DFT results

| compound | space group | case | method | remark | highest Γ-point phonon frequency [cm-1] | measured |
|---|---|---|---|---|---|---|
| HfSi | Cmmm | on the lattice of TiSi | PBEsol | without LO-TO splitting | 410 | - |
| hexagonal-diamond Ge | P63/mmc | +1.5% shear strain between [1-100] and [0001] | GFN1-xTB (tight binding) | without LO-TO splitting | 232 | unstrained Ge (4-layer polytype, P63/mmc): highest zone-centre phonon 299 cm⁻¹ (powder, Raman) |